DFT results

PBE predicts that triclinic Ti2CuMnY4O12 (P-1, #2) (ε_biax = -4.5% in the (001) plane) has a largest spin moment on one atom of 3.533 μB, an energy relative to the unstrained cell of 40.66 meV/atom and a mean in-plane stress, positive in tension of -12.41 GPa.
LDA predicts that monoclinic Sn2Ge2SSe3 (Pm, #6) ([010]–[001] shear strain: +3.6%) (remark: doubtful) has an electron effective mass of 0.22 electron masses.
PBEsol predicts that monoclinic Bi4PO4I (C2/m, #12) (ε_biax = +2% in the (010) plane) (remark: doubtful) has a hole mass (harmonic mean over directions) of 0.230 m_e.
PBE predicts that rhombohedral TiFe5O8 (R-3m, #166) (lattice fixed to that of Fe5NiO8) has a largest spin moment on one atom of 3.494 μB.
PET-OMat-S (machine-learned potential) gives trigonal Mo4CrVN6 (P3m1, #156) a volume of 9.6 Å³ per atom.
RPBE gives CaHfCd4Sb4 (P2/m) a volume of 28.9 Å³ per atom.
PBEsol gives Chevrel-phase Mo6BaS8 (ε_biax = +0.8% in the (0001) plane) a lattice constant a of 9.229 Å, a lattice constant c of 11.70 Å, a density of 5.597 g/cm³, a mean distance to the nearest neighbour of 2.434 Å, a shortest distance from S to its first shell of neighbours of 2.367 Å and a longest distance from S to its first shell of neighbours of 2.575 Å. In the lab, unstrained Mo6BaS8 (R-3) shows a = 9.277, c = 11.793 Å (177 K, diffraction).
MACE-MPA-0 (machine-learned potential) gives monoclinic AlGaO3 (Cm, #8) (ε_biax = -0.8% in the (100) plane) a volume of 10.2 Å³ per atom.
GFN1-xTB (tight binding) gives 4H-silicon carbide (P63mc, #186) (ε_biax = +4.5% in the (0001) plane) an energy relative to the unstrained cell of 64.22 meV/atom and a mean in-plane stress, positive in tension of 18.71 GPa.
PBEsol predicts that hexagonal PtLi2 (P6/mmm, #191) has a mean Fermi velocity of 8.089 10⁵ m/s, a shear modulus (Hill average) of 32.81 GPa, a Young's modulus (Hill average) of 85.65 GPa, an elastic constant C11 of 103.8 GPa, an elastic constant C12 of 36.68 GPa and an elastic constant C13 of 42.71 GPa.
LDA predicts that wurtzite SiGe (P63mc) (remark: doubtful: it includes the strain energy of another functional's geometry) has a formation energy of 0.02 eV per atom.
PBE gives GaAlN2 (P3m1) (-2% uniaxial strain along [1-100]) a volume of 11.1 Å³ per atom.
r2SCAN gives Na3Li5CrO6 (P63cm) a magnetic moment of 0.13 μB per atom.
rev-vdW-DF2 predicts that cubic Hf4CN3 (Pm-3m, #221) (ε_biax = +1% in the (001) plane) has a theoretical band gap of 0.00 eV.
PBE0@PBE predicts that wurtzite LiF (P63mc) (+1% biaxial strain in the (11-20) plane) has a theoretical smallest direct gap of 10.61 eV. In experiments on unstrained LiF (Fm-3m), the band gap is 14.2 eV (bulk).
rev-vdW-DF2 predicts that fluorite calcium fluoride (ε_biax = +2.4% in the (001) plane) has an energy relative to the unstrained cell of 8.615 meV/atom and a mean in-plane stress, positive in tension of 4.021 GPa.
PBEsol gives tetragonal Lu2CuNaO4 (I-4m2, #119) (remark: without LO-TO splitting) a highest zone-center phonon of 481 cm⁻¹.
PBE predicts that Nb9Os4Fe2 (Cmm2) has a lattice constant a of 13.86 Å, a lattice constant b of 13.86 Å and a lattice constant c of 5.091 Å.
HSE06 predicts that tetragonal AlScBi2O6 (P4/mmm, #123) (16 GPa) has a theoretical band gap of 2.19 eV.
PBE gives ZnCdPb4O6 (Cm) an electron effective mass of 0.91 electron masses.
GLLB-SC predicts that Zn2SSe (P-4m2) (+1.5% biaxial strain in the (001) plane) has an electron effective mass of 0.15 electron masses.
GFN1-xTB (tight binding) predicts that hcp Ru (P63/mmc) has a volume of 14.1 Å³ per atom. Measurements on it find a volume of 13.57 Å³/atom (diffraction).
rev-vdW-DF2 predicts that L12 FeNi3 (ε_biax = +1% in the (001) plane) has a density of states within about 0.2 eV of the Fermi level of 0.800 states/eV per atom, a spin polarisation near the Fermi level of -61.43 %, a largest spin moment on one atom of 2.839 μB, an energy relative to the unstrained cell of 1.827 meV/atom and a mean in-plane stress, positive in tension of 2.551 GPa. In experiments on unstrained FeNi3 (Cu3Au type (L1_2), Pm-3m), the ordered moment is 2.97 μB (for Fe, 298 K, neutron diffraction and magnetization).
PBE+D3(BJ) gives trigonal PbSiAs2 (P3m1, #156) a formation energy of 0.14 eV per atom.
MS2 gives AgCu2Pt (F-43m) (at 6 GPa) a theoretical band gap of 0.00 eV.
r2SCAN+rVV10 predicts that hexagonal MoSeTe (P-6m2, #187) has a hole mass (harmonic mean over directions) of 0.958 m_e.
PBE gives trigonal CoMnTl2Cl6 (P-3m1, #164) a formation energy of -0.93 eV per atom.
GFN1-xTB (tight binding) gives a 2D sheet of ordered W0.5Mo0.5Se2 (biaxial strain ε_∥ = +1%) a theoretical smallest direct gap of 1.517 eV.
MACE-MPA-0 (machine-learned potential) gives orthorhombic HfGe2NbO8 (C222, #21) (remark: without LO-TO splitting) a highest zone-center phonon of 744 cm⁻¹.
r2SCAN+rVV10 predicts that InBN2 (R3) (at 2.5 GPa) has a theoretical smallest direct gap of 0.509 eV.
r2SCAN gives InGaP2 (P3m1) (+5.4% shear strain between [1-100] and [11-20]) a theoretical band gap of 0.82 eV. Experiment gives unstrained Ga0.5In0.5P (alloy, F-43m) a band gap of 1.9 eV (298 K, direct, disordered, lattice-matched to GaAs, spectroscopic ellipsometry).
CHGNet 0.3.0 (machine-learned potential) predicts that MgFBr (P63/mmc) (+2.4% uniaxial strain along [1-100]) has an energy relative to the unstrained cell of 0.331 meV/atom and a uniaxial stress, positive in tension of 0.186 GPa.